DFT results

Crystal, Symmetry, Case, Method, Remark, Result, experiment
CoNiAs2, "P-3m1, No. 164", "ε_[11-20] = -2.4%, uniaxial", vdW-DF2, -, lowest optical phonon frequency at Γ (imaginary shown as negative) 77.56 cm-1, -
KAlHf2O6, "P4/mmm, No. 123", -, PBEsol, -, lowest optical phonon frequency at Γ (imaginary shown as negative) -341.8 cm-1, -
Ga5AsSb4, "Imm2, No. 44", "ε_[100] = -0.75%, uniaxial", PBE, -, calculated band gap 0.0 eV, "unstrained GaAs0.2Sb0.8 (alloy, F-43m): band gap = 0.68 eV (polycrystal, 300 K, optical)"
CuO2, "Cmcm, No. 63", -, SevenNet-l3i5 (machine-learned potential), doubtful: it includes the strain energy of another functional's geometry, E_f 0.0 eV/atom, -
Cd5S2SeTe2, "R3m, No. 160", "uniaxial [0001] strain of -2.25%, laterally clamped", PBEsol, -, lowest optical phonon frequency at Γ (imaginary shown as negative) 18.90 cm-1, -
AlCu, "R-3m, No. 166", -1% biaxial strain parallel to (0001), optB88-vdW, -, electronic density of states near the Fermi level (within about 0.2 eV) 0.328 states/eV per atom; average vF 9.473 10⁵ m/s; E_strained − E_unstrained 1.363 meV atom⁻¹; direction-averaged in-plane stress σip (positive for tension) -1.776 GPa, -
Pd3CuSn2, "Immm, No. 71", -, PBE, -, E_f -0.3 eV/atom, -
Ag2CuSn, Pmn21, at 12 GPa, PBE, -, calculated band gap 0.0 eV, -
GaAl2As2Sb, "Imm2, No. 44", -, MACE-MPA-0+D3(BJ) (machine-learned potential), -, incompressibility 73 GPa, -
Sc2InAlN4, Cmmm, +1% uniaxial strain along [100], PBE, -, longest In–X distance (X = first-shell neighbor) 2.368 Å; average lateral strain -0.208 %, -
Hf2Au, "I4/mmm, No. 139", +3% biaxial strain parallel to (001), revPBE, -, calculated band gap 0.0 eV, -
SiSn, R-3m, +1% biaxial strain in the (11-20) plane, PBE, -, E_strained − E_unstrained 2.074 meV atom⁻¹; direction-averaged in-plane stress σip (positive for tension) 1.170 GPa, -
β-NaS, -, -3% biaxial strain parallel to (11-20), PBEsol, -, a 4.380 Å; lattice parameter c 9.736 Å; crystal density 2.206 g/cm³; mean NN distance 2.485 Å; shortest center-to-vertex distance in the S coordination polyhedron 2.154 Å; longest S–X distance (X = first-shell neighbor) 2.154 Å, "unstrained NaS (β, Li2O2 type, P63/mmc): density = 2.05 g/cm³; unstrained NaS (P63/mmc): a = 4.494, c = 10.228 Å (X-ray rotation and powder photographs)"
ZrSiC2, "P3m1, No. 156", -, LDA, doubtful, electron band mass 0.51 mₑ, -
HfSe2, -, "sheet, +1% biaxial strain in its plane", PET-OMAD-S (machine-learned potential), -, E_strained − E_unstrained 2.275 meV atom⁻¹; mean in-plane 2D stress (positive = tensile) 0.958 N/m, -
VSn3S6Se2, "P2/m, No. 10", +1.6% biaxial strain parallel to (001), LDA, -, electronic density of states near the Fermi level (within about 0.4 eV) 0.394 states/eV per atom; spin polarization near the Fermi level 40.33 %; largest local spin magnetic moment μ_spin 0.866 μ_B, -
BaSrHf2O6, "Imm2, No. 44", +1.12% [100]/[010] shear strain, PBEsol, doubtful, directional harmonic mean hole mass ⟨1/mh*⟩⁻¹ 2.336 mₑ, -
VO, "R-3m, No. 166", "ε_[0001] = +1%, uniaxial", mBJ, -, calculated band gap 2.3 eV, -
TaNb3Se8, P2/m, -, PBE+D3(BJ), -, calculated band gap 0.0 eV, -
KLaTi2O6, "Amm2, No. 38", "ε_[100] = +3%, uniaxial", PBEsol, -, longest Ti–X distance (X = first-shell neighbor) 2.080 Å; average lateral strain -0.849 %, -
AlCl3, -, "freestanding sheet, -1% equibiaxial in-plane strain", r2SCAN, -, lowest optical phonon frequency at Γ (imaginary shown as negative) 118.5 cm-1, -
LiHS, Ama2, +4.5% shear strain between [001] and [010], GW (G0W0 from PBE), -, calculated direct band gap 5.775 eV, -
SnHfO3, "Pm-3m, No. 221", -, MACE-MPA-0 (machine-learned potential), -, incompressibility 165 GPa, -
AuTlTe2, I-4m2, -2.25% biaxial strain in the (001) plane, PBEsol+D4, -, lowest optical phonon frequency at Γ (imaginary shown as negative) 43.42 cm-1, -
cubic CsGeCl3, -, -, optB88-vdW, -, calculated band gap 1.1 eV, -
Ga4AlP5, "R3m, No. 160", -2.25% biaxial strain parallel to (0001), PET-OMat-S (machine-learned potential), -, mean atomic volume 20 Å³ per atom, -
AgCu2In, "Pm, No. 6", -, TPSS, -, calculated band gap 0.0 eV, -
Bi3SbTe6, "R3m, No. 160", -, PET-OMat-S+D3(BJ) (machine-learned potential), -, mean atomic volume 33 Å³ per atom, -
KCo4Ge2, I4/mcm, -, PBE, -, E_f 0.1 eV/atom, -
WNbS2Se2, P3m1, +3% biaxial strain in the (0001) plane, GFN1-xTB (tight binding), -, mean atomic volume 18 Å³ per atom, -
NaEuZn2, P4/mmm, at 1.5 GPa, PBE, -, mean atomic volume 24 Å³ per atom, -
LaH2F, "P6/mmm, No. 191", "ε_[11-20] = -2%, uniaxial", r2SCAN, without LO-TO splitting, highest optical phonon frequency at Γ 1178 cm-1, -